DFT results

GLLB-SC gives Ge2NBr (Pmn21) a calculated smallest direct gap of 1.608 eV.

DFT (PBE) gives BiSi2TaO8 (I-4m2) a calculated smallest direct gap of 1.781 eV.

PBE+D3(BJ) gives a freestanding sheet of ordered HfSe1.5S0.5 (Cm) (number of layers: 1) a calculated smallest direct gap of 0.615 eV. Measurements on bulk HfSe1.5S0.5 (alloy, P-3m1) find a band gap of 1.35 eV (300 K, optical absorption edge).

HSE06@PBE predicts that the (100) surface of CdHgZnTe3 (Imm2) (4.5 Å film) has a calculated smallest direct gap of 2.332 eV.

r2SCAN meta-GGA predicts that the (11-20) surface plane of SnGe4Si (P3m1) (hydrogen-terminated film, 6.1 Å thick) has a calculated smallest direct gap of 1.705 eV.

HSE06@PBE predicts that a freestanding sheet of AgAlCl4 (C2/m) (number of layers: 1) has a calculated smallest direct gap of 4.941 eV.

GLLB-SC gives BiCuSeO (P4/nmm) a calculated smallest direct gap of 1.855 eV.

HSE06@PBE predicts that ordered GaSe0.5S0.5 (P3m1) has a calculated smallest direct gap of 2.087 eV.

DFT-LDA predicts that CdHgZnS3 (P3m1) has a calculated smallest direct gap of 0.201 eV.

HSE06@PBE predicts that a freestanding sheet of Sn3ZnO4 (Pmm2) (2 ML) has a calculated smallest direct gap of 2.186 eV.

r2SCAN meta-GGA predicts that the (010) surface plane of ScAl5N6 (C2/m) (thickness t = 8.8 Å) has a calculated smallest direct gap of 1.153 eV.

HSE06@PBE predicts that KSrCO3F (P-6m2) has a calculated smallest direct gap of 5.946 eV. When it is measured, the optical gap is 6.36 eV (single crystal, UV transmission cut-off wavelength).

HSEsol predicts that a (110) film of ScAlN2 (about 8 Å thick ({100} on the underlying cubic axes), with Y for the outermost Sc) has a calculated smallest direct gap of 0.933 eV.

optB86b-vdW gives the (11-20) surface plane of PbCdSSe (R3m) (thickness t = 6.1 Å) a calculated smallest direct gap of 2.101 eV.

DFT (PBE) predicts that the (11-20) surface plane of ordered In0.4Al0.6Sb (R3m) (thickness t = 6.8 Å) has a calculated smallest direct gap of 0.406 eV.

HSE06@PBE predicts that the (11-20) surface plane of Pb3SSeTe (P3m1) (thickness t = 4.3 Å) has a calculated smallest direct gap of 2.093 eV.

LAK gives the (001) surface plane of Li4NH (I41/a) (thickness t = 4.9 Å) a calculated smallest direct gap of 1.113 eV.

r2SCAN meta-GGA gives Ga2AlSbAs2 (I-4m2) a calculated smallest direct gap of 0.691 eV.

PBEsol+D3 gives a freestanding sheet of SnZnSe2 (R3m) (2 ML) a calculated smallest direct gap of 0.795 eV.

HSE06@PBE predicts that the (11-20) surface plane of MgSiN2 (R3m) (thickness t = 9.3 Å) has a calculated smallest direct gap of 2.842 eV. Experiment gives MgSiN2 (Pna21) a smallest direct gap of 6.35 eV (film, optical transmittance).

HSEsol gives a freestanding sheet of ordered PdTe0.5Se1.5 (P21) (number of layers: 1) a calculated smallest direct gap of 2.181 eV.

DFT-LDA gives the (110) surface plane of ordered Hf0.5Ti0.5Se2 (I41/amd) (thickness t = 9.3 Å) a calculated smallest direct gap of 0.718 eV.

LAK gives In4GaAs4Sb (R3m) a calculated smallest direct gap of 0.484 eV.

HSE06@PBE predicts that the (001) surface plane of rock-salt YN (thickness t = 12.3 Å) has a calculated smallest direct gap of 1.346 eV. In experiments on bulk YN (Fm-3m), the smallest direct gap is 1.45 eV (powder, optical absorption edge).